First-principles data

[PET-OMAD-S (machine-learned potential)] Ir5Mo2Pd in Amm2, no. 38: ΔHf = -0.25 eV atom⁻¹
[HSE06 hybrid DFT] Ag2LaSe6Sr2Y in Cm, no. 8: calculated direct band gap = 1.567 eV
[GGA-PBEsol] Al2Ga2PSb3 in Amm2, no. 38: mean atomic volume = 26.6 Å^3/atom
[HSE06 hybrid DFT] GaO6Y3 in Cmc21, no. 36, 8 GPa: calculated direct band gap = 5.813 eV [experimental value: GaO6Y3 (Cmc21) at ambient pressure: band gap = 5.49 eV (powder, UV-visible absorption)]